Calculated properties

rhombohedral Mo3Ta3Sb2 (R32)
functional: PBEsol+DMFT
largest screened d-shell local moment in the paramagnetic phase: 0.093 μB
highest instantaneous on-site magnetic moment of the d electrons: 1.736 μB
quasiparticle mass enhancement: 1.074

tetragonal PbGa2PdCa (I4mm)
functional: PET-OMat-S (machine-learned potential)
C44: 20.87 GPa
νH: 0.365
polycrystalline P-wave velocity: 3.228 km s⁻¹
transverse wave speed cT in a polycrystalline solid: 1.490 km s⁻¹
Debye characteristic temperature from elastic data: 176.0 K

A15 PtMo3 (Pm-3n)
functional: HSE12s
calculated bandgap: 0.00 eV
experiment: band gap 0 eV (A15, a metal, no gap)

rhombohedral SnPbAgNaCl6 (R3)
functional: r2SCAN+SOC
enthalpy of formation: -1.25 eV per atom

B1 hafnium mononitride, +1% (111) biaxial strain
functional: GGA-PBEsol
(ρλ)_ab: 6.553 10⁻¹⁶ Ω m²
ρ × λ parallel to the c axis: 6.798 10⁻¹⁶ Ω m²
energy relative to the unstrained structure: 3.436 meV per atom
average in-plane stress (tensile positive): 4.723 GPa

CsNaHgSe2 (I-4m2)
functional: PET-OMat-S+D3(BJ) (machine-learned potential)
average volume per atom: 30.0 Å^3/atom

trigonal PbAlO3 (P-31m)
functional: GGA-PBEsol
isotropic shear modulus μ (Hill approximation): 32.90 GPa
modulus of elasticity (Hill average): 86.70 GPa
C11: 191.1 GPa
C12: 60.03 GPa
C13: 33.23 GPa

chalcostibite copper antimony disulfide, +1.2% (100) biaxial strain
functional: r²SCAN
minimum optical phonon frequency ω_min at the Γ point (imaginary modes negative): 33.32 cm^-1
κl,avg (300 K): 2.932 W/m-K
orientation-averaged phonon thermal conductivity at 300 K for isotopically pure material: 2.940 W/m-K
experiment: unstrained CuSbS2 (Pnma): thermal conductivity 1.5 W/(m K) (300 K)